Sr2GaTaO6 (I4/m): calculated and measured properties

Lattice constant c. Calculations give 7.927 Å with r²SCAN, 8.025 Å with GGA-PBE and 7.935 Å with GGA-PBEsol. Measurements give 7.895 Å (295 K, neutron powder diffraction).

Volume. Calculations give 12.18 Å³/atom with PET-OMAD-S (machine-learned potential), 12.23 Å³/atom with PBE0, 12.16 Å³/atom with r²SCAN+rVV10, 12.18 Å³/atom with GGA-PBEsol, 12.43 Å³/atom with SevenNet-l3i5+D3(BJ) (machine-learned potential), 12.26 Å³/atom with r²SCAN, 12.44 Å³/atom with MACE-MPA-0+D3(BJ) (machine-learned potential), 12.17 Å³/atom with r²SCANh, 12.24 Å³/atom with HSE, 12.69 Å³/atom with MACE-MPA-0 (machine-learned potential), 12.66 Å³/atom with SevenNet-0 (machine-learned potential), 12.26 Å³/atom with r²SCAN+U, 12.66 Å³/atom with GGA-PBE and 11.93 Å³/atom with DFT-LDA. Measurements give 12.27 Å³/atom (298 K, diffraction).

Lattice constant a. Calculations give 5.619 Å with GGA-PBE, 5.561 Å with r²SCAN and 5.549 Å with GGA-PBEsol. In the lab it is 5.575 Å (295 K, neutron powder diffraction) and 5.577 Å (X-ray powder diffraction).